Calculations on YSc3InN5 (space group I4mm, #107) with PBEsol yield a cell volume per atom of 12.1 Å3/atom. In experiments on CdTe (F-43m), the volume is 34.01 Å³/atom (diffraction). Calculations on wurtzite cadmium telluride with MACE-MPA-0 (machine-learned potential) yield a cell volume per atom of 36.9 Å3/atom. Calculations on Sb4S3Se3 (space group Pmc21, #26) with PBE+D3(BJ) yield a cell volume per atom of 24.7 Å3/atom. With r2SCAN, we obtain for HfTaTi2O8 (space group C2/m, #12) a cell volume per atom of 11.4 Å3/atom. With MACE-MPA-0+D3(BJ) (machine-learned potential), we obtain for Al4AsP3O16 (space group I-4) a cell volume per atom of 15.6 Å3/atom. Experimentally, MnBi (P63/mmc) has a volume of 24.50 Å³/atom (diffraction). With SevenNet-0 (machine-learned potential), we obtain for manganese bismuth (space group P63/mmc, #194) a cell volume per atom of 23.2 Å3/atom. In the lab, Al (Fm-3m) shows a volume of 16.41 Å³/atom (diffraction). Calculations on Al (space group Fm-3m) with EAM (force field) yield a cell volume per atom of 16.4 Å3/atom. With PET-MAD-S 1.6 (machine-learned potential), we obtain for Li2AgSn2 (space group I41/amd, #141) a cell volume per atom of 20.9 Å3/atom. Calculations on Sb4SeSTe4 (space group Pm, #6) with r2SCAN+rVV10 yield a cell volume per atom of 31.0 Å3/atom. Calculations on ZnSn2O5 (space group Cmcm) with rigid-ion Morse (force field) yield a cell volume per atom of 12.9 Å3/atom. Calculations on cubic double perovskite cesium silver indium bromide with PBEsol yield a cell volume per atom of 32.5 Å3/atom. With PBE, we obtain for CaIrS2O (space group Cmcm, #63) a cell volume per atom of 16.6 Å3/atom. When CdI2 (P3m1) is measured, the volume is 35.47 Å³/atom (diffraction). With r2SCAN+D3(BJ), we obtain for 4H-cadmium(II) iodide (space group P63mc, #186) a cell volume per atom of 36.1 Å3/atom. Experimentally, BN (F-43m) has a volume of 5.91 Å³/atom (diffraction). With rev-vdW-DF2, we obtain for r-boron nitride a cell volume per atom of 8.8 Å3/atom. Calculations on cubic rubidium hexabromostannate with PET-OMAD-S (machine-learned potential) yield a cell volume per atom of 33.3 Å3/atom. Experiment gives CuGaSe2 (I-42d) a volume of 21.76 Å³/atom (293 K, diffraction). With LDA, we obtain for chalcopyrite CuGaSe2 (space group I-42d) a cell volume per atom of 20.9 Å3/atom. Calculations on Ni2GeSi (space group Pmc21, #26) with PBE yield a cell volume per atom of 13.0 Å3/atom. Calculations on cesium bismuth molybdate (space group P-3m1, #164) with PBEsol yield a cell volume per atom of 21.8 Å3/atom. With r2SCAN+rVV10, we obtain for PbSnS2 (space group Amm2) a cell volume per atom of 24.7 Å3/atom. With BLYP, we obtain for SrPbLa4O8 (space group Amm2, #38) a cell volume per atom of 18.8 Å3/atom. With PBEsol, we obtain for germanium(IV) nitride (space group I-43d, #220) a cell volume per atom of 11.3 Å3/atom. Experiment gives InSb (F-43m) a volume of 34.12 Å³/atom (diffraction). Calculations on indium(III) antimonide (space group Pmmn, #59) with PBE yield a cell volume per atom of 28.8 Å3/atom. In experiments on CaMoO4 (I41/a), the volume is 12.98 Å³/atom (diffraction). Calculations on calcium molybdate (space group I41/amd, #141) with TPSS yield a cell volume per atom of 15.3 Å3/atom. Calculations on CoNiCu2 (space group I-4m2, #119) with EAM (force field) yield a cell volume per atom of 11.4 Å3/atom. As measured, CaAgAs (P-62m) has a volume of 21.32 Å³/atom (diffraction). With r2SCAN+rVV10, we obtain for CaAgAs (space group P-62m, #189) a cell volume per atom of 21.1 Å3/atom. Calculations on HfSnO4 (space group C2/m, #12) with SevenNet-0 (machine-learned potential) yield a cell volume per atom of 14.2 Å3/atom. With r2SCAN+D3(BJ), we obtain for WSSe (space group Cm, #8) a cell volume per atom of 19.3 Å3/atom. Calculations on Ag4I3Br (space group Pm-3m, #221) with SevenNet-0 (machine-learned potential) yield a cell volume per atom of 28.2 Å3/atom. As measured, HgS (F-43m) has a volume of 25.05 Å³/atom (diffraction). With PBE, we obtain for mercuric sulfide (space group P63mc, #186) a cell volume per atom of 27.0 Å3/atom. Measurements on In (I4/mmm) find a volume of 26.14 Å³/atom (diffraction). With MACE-MPA-0 (machine-learned potential), we obtain for indium (space group Im-3m, #229) a cell volume per atom of 27.5 Å3/atom. Experiment gives ZrSiO4 (I41/a) a volume of 9.81 Å³/atom (diffraction). With SevenNet-l3i5 (machine-learned potential), we obtain for scheelite-type zirconium orthosilicate a cell volume per atom of 10.2 Å3/atom. Measurements on Ag (Fm-3m) find a volume of 16.87 Å³/atom (diffraction). Calculations on body-centered cubic elemental silver with PBE yield a cell volume per atom of 17.8 Å3/atom.